* Y₂AgCuCl₈ (P4̄): SevenNet-l3i5 (machine-learned potential) isotropic shear modulus μ (Hill approximation) 5.60 GPa, modulus of elasticity (Hill average) 13.93 GPa, C11 24.31 GPa, C12 6.73 GPa, C13 5.46 GPa, C33 8.45 GPa
* cubic SrSnO3 (Pm-3m): rev-vdW-DF2 isotropic shear modulus μ (Hill approximation) 90.07 GPa, modulus of elasticity (Hill average) 220.7 GPa, C11 265.3 GPa, C12 68.13 GPa, C44 84.81 GPa
* wurtzite zinc telluride (P6₃mc): bond-order (force field) isotropic shear modulus μ (Hill approximation) 21.46 GPa, modulus of elasticity (Hill average) 57.40 GPa, C11 87.87 GPa, C12 45.98 GPa, C13 41.00 GPa, C33 97.64 GPa [expt.: ZnTe (F-43m): shear modulus 23.4 GPa; ZnTe (zincblende, F-43m): Young's modulus 64 GPa (isotropic polycrystal average)]
* CoAuSn₈ (C222): PET-OMat-S (machine-learned potential) isotropic shear modulus μ (Hill approximation) 20.61 GPa, modulus of elasticity (Hill average) 54.42 GPa, ν_VRH 0.321, aggregate compressional wave velocity V_P 3.091 km s⁻¹, polycrystalline transverse sound velocity 1.588 km s⁻¹, θ_D from elastic constants 182.3 K
* M-type LuTaO4 (C2/c): PET-OMAD-S (machine-learned potential) isotropic shear modulus μ (Hill approximation) 63.82 GPa, modulus of elasticity (Hill average) 165.9 GPa, ν_VRH 0.300, aggregate compressional wave velocity V_P 4.763 km s⁻¹, polycrystalline transverse sound velocity 2.546 km s⁻¹, θ_D from elastic constants 371.9 K
* Sr₂ZrPbO₆ (P4/mmm): SevenNet-l3i5 (machine-learned potential) isotropic shear modulus μ (Hill approximation) 68.24 GPa, modulus of elasticity (Hill average) 174.7 GPa, C11 221.2 GPa, C12 104.8 GPa, C13 71.21 GPa, C33 252.5 GPa
* wurtzite cadmium telluride: PBE isotropic shear modulus μ (Hill approximation) 12.99 GPa, modulus of elasticity (Hill average) 34.68 GPa, C11 53.37 GPa, C12 28.33 GPa, C13 22.38 GPa [expt.: CdTe (F-43m): shear modulus 13.9 GPa (polycrystal), Young's modulus 38.1 GPa (literature aggregate value)]
* Na₂TaNbO₆ (R3): MACE-MPA-0 (machine-learned potential) isotropic shear modulus μ (Hill approximation) 57.66 GPa, modulus of elasticity (Hill average) 147.4 GPa, C11 208.4 GPa, C12 68.79 GPa, C13 64.17 GPa, C33 186.8 GPa